First-principles data

Within DFT-HSE06, wurtzite aluminum antimonide is found to have a theoretical energy gap of 1.58 eV. In experiments on AlSb (F-43m), the band gap is 1.6 eV (300 K). rhombohedral Sb2Se3 [R-3m] was studied in PBE+D3(BJ), where its cell volume per atom equals 26.1 Å3/atom. Experiment gives Sb2Se3 (Pnma) a volume of 26.92 Å³/atom (diffraction). Ga5As3Sb2 [Cm, #8] (-2.4% biaxial strain in the (001) plane) was studied in MACE-MPA-0 (machine-learned potential), where its strain energy equals 8.330 meV per atom and its average in-plane stress (tensile positive) equals -2.204 GPa. Within LAK, Pb3Ge13 [P3m1, #156] (+1.5% shear strain between [1-100] and [0001]) is found to have a mean density of states in a window of roughly ±0.4 eV centred on EF of 0.128 states/eV per atom. HfMoSe5 [I4mm, #107] was studied in WC, where its mean density of states in a window of roughly ±0.2 eV centred on EF equals 0.618 states/eV per atom. Within DFT-PBEsol, a two-dimensional structure of HfZrTaSe6 (-0.75% biaxial strain in its plane) is found to have a work function Φ of 4.98 eV. Within DFT-PBEsol, InAlSb2 [Cm, #8] (+2% uniaxial strain along [010], other dimensions held) is found to have an average nearest-neighbour interatomic distance of 2.892 Å, a minimum first-shell coordination distance d_min of Sb of 2.828 Å and a longest Sb–neighbour distance in the first coordination sphere of 3.097 Å. Within AM05, Ir2PtNiSi4 [Pm, #6] (-3% biaxial strain in the (100) plane) is found to have a mean density of states in a window of roughly ±0.2 eV centred on EF of 0.269 states/eV per atom, a strain energy of 30.83 meV per atom and an average in-plane stress (tensile positive) of -11.99 GPa. Within PBE+U, pyrochlore Lu2V2O7 [Fd-3m] is found to have an E_f of -3.27 eV per atom. Within DFT-PBE, linzhiite (iron disilicide) (+1.5% uniaxial strain along [100]) is found to have a cell volume per atom of 12.8 Å3/atom. Experiment gives unstrained FeSi2 (P4/mmm) a volume of 12.47 Å³/atom (diffraction). TbH2 (terbium dihydride) [Fm-3m, #225] (-0.75% biaxial strain in the (111) plane) was studied in DFT-PBEsol (remark: not the ground state; doubtful: the cells may differ in a second way, such as a distortion that only some of them made, so their differences needn't come from the stated change), where its mean density of states in a window of roughly ±0.2 eV centred on EF equals 2.672 states/eV per atom. SrZrO3 (strontium zirconate) [R3m, #160] (on the lattice of SrTiO3) was studied in DFT-HSE06, where its theoretical energy gap equals 5.36 eV. Ga2TeS [R-3m, #166] was studied in PET-OMat-S (machine-learned potential), where its cell volume per atom equals 22.3 Å3/atom. Within HSE06@PBE, cubic indium phosphide [F-43m, #216] is found to have a theoretical energy gap of 1.10 eV. When it is measured, the band gap is 1.34 eV (zincblende, 300 K). AlCu [Pmmn, #59] (+2.4% biaxial strain in the (010) plane) was studied in EAM (force field) (remark: doubtful: it relaxed to a cell whose proportions differ from the given one's by over 8%), where its strain energy equals 3.731 meV per atom and its average in-plane stress (tensile positive) equals 1.577 GPa. CsCl-type nickel monoaluminide (-0.8% biaxial strain in the (111) plane) was studied in DFT-PBEsol, where its frequency of the lowest Γ-point optical mode (negative values denote imaginary frequencies) equals 298.9 cm^-1. A sheet of MoReSe4 (on the lattice of MoReS4) was studied in DFT-PBE, where its work function Φ equals 4.21 eV. Within DFT (LDA), Ca2BrI3 [P3m1, #156] (remark: doubtful: it includes the strain energy of another functional's geometry) is found to have an E_f of -2.09 eV per atom. Within GW (G₀W₀@PBE), InGaAlP3 [P3m1, #156] is found to have a theoretical energy gap of 1.71 eV. Within rev-vdW-DF2, Pb3Si3C4Ge2 [P3m1] is found to have a mass density of 6.993 g cm⁻³, an average nearest-neighbour interatomic distance of 2.151 Å, a unit-cell edge length a of 3.411 Å, a c-axis lattice parameter of 21.20 Å and an average Pb-site bond length (first coordination sphere) of 2.231 Å. AlTaSe4 [P-6m2, #187] (at 1.5 GPa) was studied in optB88-vdW, where its mean density of states in a window of roughly ±0.4 eV centred on EF equals 0.730 states/eV per atom. Within SevenNet-0 (machine-learned potential), Ba2TiSnO6 [P4/mmm, #123] is found to have an E_f of -2.68 eV per atom. Ni2Al5 [R-3m, #166] (-0.8% biaxial strain in the (0001) plane) was studied in DFT-PBEsol, where its mean density of states in a window of roughly ±0.2 eV centred on EF equals 0.395 states/eV per atom, its strain energy equals 1.181 meV per atom and its average in-plane stress (tensile positive) equals -1.688 GPa. RhCuAl [P3m1, #156] was studied in PET-OMat-S (machine-learned potential), where its frequency of the lowest Γ-point optical mode (negative values denote imaginary frequencies) equals 93.08 cm^-1.